First-principles data

PET-OMAD-S (machine-learned potential) predicts that AlNaS2 (space group I-42d) has an atomic volume of 22.3 A^3/atom.

DFT-LDA gives In4AlAs2Sb3 (space group Imm2) an atomic volume of 30.0 A^3/atom.

HISS gives HfTi2InB (space group P4/mmm) a density of states N(E) averaged over approximately E_F ± 0.2 eV of 0.437 states/eV per atom.

HSE06 hybrid DFT gives CdPtMg2Sr (space group I4mm) (on the lattice of SrMg2PtIn) a calculated band gap of 0.00 eV.

SCAN gives Al5RuTi (space group P4/mmm) a calculated band gap of 0.00 eV.

HSE06 hybrid DFT gives SnFe5 (space group Cmmm) a density of states N(E) averaged over approximately E_F ± 0.2 eV of 0.321 states/eV per atom, a DOS spin polarization near E_F of -27.05 % and a largest local spin magnetic moment μ_spin of 3.143 μ_B.

HSE06 hybrid DFT predicts that Hf3TaN4 (space group Pmm2) (+0.75% uniaxial strain along [100]) has a density of states N(E) averaged over approximately E_F ± 0.2 eV of 0.270 states/eV per atom.

r2SCAN meta-GGA gives Cd2Hg2ZnS5 (space group Imm2) a calculated minimum direct band gap of 0.768 eV.

r2SCAN meta-GGA gives scheelite-type strontium molybdate a lattice thermal conductivity at 300 K, averaged over x, y and z of 3.720 W/(m·K), a lattice thermal conductivity perpendicular to the c axis at 300 K of 3.958 W/(m·K), a lattice thermal conductivity in the c direction at 300 K of 3.244 W/(m·K) and a directionally averaged lattice thermal conductivity at 300 K without isotope scattering of 3.770 W/(m·K). Experimentally, it has a thermal conductivity of 4.1 W/(m K) (scheelite, single crystal, along c), a thermal conductivity of 4.2 W/(m K) (in the basal plane, 300 K) and a thermal conductivity of 4.16 W/(m K) (along c, 295 K, quoted from Flournoy and Brixner 1965).

HSE06 hybrid DFT gives CuMg2Pt3 (space group P-3m1) a lowest zone-center optical phonon frequency (negative if imaginary) of 46.37 cm⁻¹.

DFT (PBEsol) gives Zn4MoTi (space group F-43m) a bulk resistivity at room temperature of 41.8 μΩ-cm.

r2SCAN+D3(BJ) gives CN6O (space group Pnma) (at 2 GPa) a longest N bond length in the first coordination shell of 1.395 Å and a relative volume variation of -11.23 %.